Simulation summary

Sn4Au4Ba3 [Immm, No. 71] by the Boltzmann equation for a metal (r2SCAN, scaled by Ziman's formula, with PBEsol's spin-orbit correction) -> phonon-limited resistivity at 77 K from the Ziman formula (r2SCAN, including any spin-orbit correction) 19.48 μΩ-cm
CaCo2Si2 [I4/mmm], (103) surface, no spin by r²SCAN -> surface energy γ 1.6 J m⁻²
Sn2InBrCl4 [I4/mcm, No. 140] by HSE -> calculated minimum direct band gap 3.41 eV
CoAgF6 [P-1, No. 2], temperature: 300 by HSE -> relative contribution of four-phonon processes to the scattering of heat-carrying modes at 300 K, from the Boltzmann transport equation with HSE06 22.6 %, phonon mean-free-path at a normalised accumulated thermal conductivity of 0.5 at 300 K (Peierls–Boltzmann equation, HSE06) 13.9 nm
(11-21)-oriented Cu4Zr3Si2 surface [P-62m, No. 189] by r²SCAN -> surface energy γ 1.9 J m⁻²
Hf2ThN4 [Cmcm, No. 63], temperature: 300 by Boltzmann equation in PET-MAD, on a structure that the potential relaxed and DFT didn't -> orientationally averaged κph at T = 300 K from the BTE with MLIP force constants 7.49 W m-1 K-1, maximum directional lattice thermal conductivity κ_lat at T = 300 K (BTE with MLIP force constants) 9.71 W m-1 K-1, κL along the lowest-κ direction at 300 K (MLIP, BTE) 5.91 W m-1 K-1, κL anisotropy (max/min) at 300 K from the phonon BTE with an ML potential 1.64, average lattice thermal conductivity without isotope scattering at 300 K from the Boltzmann transport equation with a machine-learned interatomic potential 7.51 W m-1 K-1, mean ratio of phonon linewidth to phonon frequency at 300 K from the Boltzmann equation with MLIP force constants 2.31 %
K3SbSe3 [P213] by r2SCAN+rVV10 -> lattice thermal conductivity along the a axis at 300 K from the Boltzmann transport equation with r2SCAN 0.42 W m-1 K-1, component of the lattice thermal conductivity tensor along b at 300 K (DFT-r2SCAN, BTE) 0.42 W m-1 K-1, lattice thermal conductivity along [001] at 300 K obtained by solving the BTE with r2SCAN force constants 0.42 W m-1 K-1, mean free path above which phonons carry half of the heat at 300 K (Boltzmann transport, r²SCAN) 13.1 nm, isotope-pure κph at T = 300 K, averaged over directions (BTE, r2SCAN) 0.42 W m-1 K-1, four-phonon (4ph) share of scattering among the phonons responsible for heat transport at 300 K from the Peierls–Boltzmann equation in r2SCAN 9.6 %
(230)-oriented Ga2MgSiN4 surface [Pmn21, No. 31] by r2SCAN+rVV10 -> surface energy γ 2.1 J m⁻²
(201)-oriented Sr4OF6 surface [P42/nmc, No. 137] by r²SCAN -> surface energy γ 0.5 J m⁻²
BaPt2O6 [P-31m] by r²SCAN -> formation energy from the elements -1.2 eV/atom
silver gallium telluride (AgGaTe2) [I-42d, No. 122] by r2SCAN+rVV10 -> lattice thermal conductivity along the most conductive direction at 300 K (BTE, r2SCAN) 1.54 W m-1 K-1
BiNa5O5 [C2/m, No. 12] by r²SCAN -> lattice thermal conductivity along the most conductive direction at 300 K (BTE, r2SCAN) 6.86 W m-1 K-1
zinc-blende InAs [F-43m], gap: own, wavelength: 193, period: 100, width: 30, height: 150 by Meep, on r2SCAN+rVV10 -> extinction ratio of the wire grid at 193 nm 16.1 dB, transmission of the wire grid at 193 nm 32 %
Sc5NbRu6 [Immm] by linear response in r2SCAN -> electron-phonon mass enhancement parameter λ at the r2SCAN level, after any spin-orbit coupling correction 0.25
GaCuSeS [Pmm2, No. 25] by r²SCAN -> mass density 5.04 g cm⁻³, energy relative to competing phases 19 meV/atom, crystal binding energy relative to isolated atoms 3.68 eV/atom
cobalt(II) telluride (CoTe) [P63/mmc, No. 194] by r2SCAN+rVV10 -> net spin moment 0.0 μB/atom
silver indium telluride (AgInTe2) [I-42d, No. 122] by strained cells' levels (r2SCAN, without spin-orbit coupling) -> deformation potential Ξ of the conduction band 5.3 eV
PbZn2SiAs4 [I-4, No. 82], temperature: 900, bands: hse06, carriers: holes, doping: 19 by perturbation theory (r2SCAN) -> ion-clamped dielectric constant passed to AMSET 16.1
Ga2BaAs2O7 [R32, No. 155] by HSE -> calculated minimum direct band gap 5.55 eV, calculated SOC-corrected band gap 5.40 eV
ilmenite-type MnSnO3 [R-3] by r2SCAN+U -> mass density 6.08 g cm⁻³, energy relative to competing phases 1 meV/atom
AcPt2In4 [Pnma] by r²SCAN -> root-mean-square band velocity at EF 6.25 10⁵ m/s, unscreened plasma frequency along a 2.46 eV, b-axis plasma frequency 5.51 eV, Drude plasma frequency for E ∥ c 3.12 eV
MoBi2O6 [Aea2, No. 41] by HSE -> calculated SOC-corrected band gap 3.48 eV, mass density 7.85 g cm⁻³, energy relative to competing phases -4 meV/atom; vs measured: MoBi2O6 (orthorhombic gamma (Aurivillius), Pca21): band gap 2.64 eV (powder, UV-visible diffuse reflectance); MoBi2O6 (γ''): density 7.85 g/cm³ (X-ray density, X-ray diffraction)
SnY3N2 [P63/mmc, No. 194] by r²SCAN -> shear modulus 77 GPa, Young's modulus of elasticity 189 GPa
NiTiMg [P4/nmm, No. 129] by r2SCAN with the coupling to phonons -> Sommerfeld coefficient γ (r2SCAN, SOC-corrected where applicable) 10.38 mJ/(mol K²)
ordered ZnTe0.25S0.75 [P-43m, No. 215] by DD-r2SCANH with spin-orbit coupling -> smallest vertical gap relative to the band gap Eg, both from DD-r2SCANH 0.00 eV
NiV2O10S2 [P-1, No. 2] by r2SCAN+U -> compression modulus 78 GPa
ordered Hf1.5Zr0.5N [C2/m, No. 12] by linear response in r2SCAN -> electron-phonon coupling strength 0.59
Mn9Zn3O16 [P-4m2, No. 115] by r2SCAN+rVV10, an upper bound -> polar well depth 0.0 meV/atom, polarisation reversal barrier 0.0 meV/atom
Ga2NiLu [Cmcm, No. 63] by r²SCAN -> root-mean-square band velocity at EF 5.69 10⁵ m/s, unscreened plasma frequency along a 5.06 eV, b-axis plasma frequency 4.02 eV, Drude plasma frequency for E ∥ c 3.45 eV
samarium(III) sulfide (Sm2S3) [Pnma, No. 62] by HSE06+D3 -> volume 22 Å3/atom
(211)-oriented Sn2ZnBeAs4 surface [I-4, No. 82] by r²SCAN -> surface energy γ 0.7 J m⁻²
Co3FeGe [R-3m, No. 166], double counting: fixed, bands: r2scan, kelvin: 600 by r2SCAN+DMFT at 600 K with a fixed double counting -> change in resistivity ρ on lowering the assumed scattering rate from Γ to Γ/10 8 %, paramagnetic-state power factor at 600 K from dynamical mean-field theory 3.3 μW/(cm K²), κel (DMFT, PM phase, T = 600 K) 10.2 W m-1 K-1